First-principles data

trigonal tin(II) iodide [#156], +2.25% shear strain between [0001] and [1-100]
functional: HSE06 hybrid DFT
calculated Eg^dir: 2.325 eV
measured: SnI2 (layered 2H-PbI2 type (1T) monolayer, P-3m1): band gap = 2.94 eV (monolayer, film, scanning tunnelling spectroscopy)

MoAu2Ag [P4/mmm]
functional: MACE-MPA-0 (machine-learned potential)
formation enthalpy: 0.1 eV per atom

tetragonal MgSnO2 [#107], +1% biaxial strain in the (100) plane
functional: B3LYP
calculated energy gap: 3.4 eV

RbKBaSrI6 [R3]
functional: r2SCAN meta-GGA
calculated Eg^dir: 4.702 eV

Ti2S3Te [P3m1]
functional: rVV10
average DOS within approximately ±0.2 eV of the Fermi level: 0.401 states/eV per atom
Hill-averaged shear modulus GH: 22.63 GPa
VRH Young's modulus: 56.87 GPa
C11: 112.1 GPa
C12: 28.96 GPa
C13: 14.04 GPa

orthorhombic Y2Ga3Al3 [#47]
functional: r2SCAN meta-GGA
electron-phonon coupling strength λ: 0.470
electron mean free path λ (300 K): 9.137 nm

orthorhombic CoAg5 [#65]
functional: vdW-DF-cx
remark: not the ground state
magnetic moment per atom: 0.3 μB per atom

hexagonal MgZnSSe [#186], at 2 GPa
functional: r2SCAN meta-GGA
change in cell volume: -2.948 %

Ta5Nb3Au2 [Amm2]
functional: BEEF-vdW
average DOS within approximately ±0.4 eV of the Fermi level: 0.991 states/eV per atom
mixing energy relative to Ta4Au and Nb4Au in the Fmmm structure: -5.480 meV/atom

TiSe2 [P21/c]
functional: GGA-PBEsol
volume: 20 Å³/atom
measured: TiSe2 (P-3m1): volume = 21.80 Å³/atom (diffraction)

orthorhombic V2MoO8 [#35]
functional: r2SCAN meta-GGA
remark: doubtful: two programs disagree under PBEsol
c: 4.145 angstrom
measured: a = 3.62, b = 19.4, c = 4.13 Å (diffraction, on the paper's own axes)

trigonal Cs6OTe2 [#164]
functional: GGA-PBEsol
calculated Eg^dir: 1.912 eV

LaRu2Ga3 [P6/mmm]
functional: optB88-vdW
formation enthalpy: -0.4 eV per atom

tetragonal BaRuP [#129]
functional: GGA-PBEsol
ρ(300 K): 49 uOhm cm

orthorhombic PbSi3CGe3 [#25]
functional: HLE17
remark: doubtful: so small a gap may close between the k-points
calculated energy gap: 0.1 eV

triclinic Sc4Te7Se [#1]
functional: HSE06 hybrid DFT
volume: 30 Å³/atom